C5FeO5 (space group C2/c), +2% biaxial strain in the (001) plane
functional: HSE06+D3
average volume per atom: 16.2 Å3/atom
experiment: unstrained C5FeO5 (C2/c): volume 16.01 Å³/atom (diffraction)

V₂ZnSe₄ (space group C2/m, monoclinic)
functional: PET-OMat-S (machine-learned potential)
average volume per atom: 18.9 Å3/atom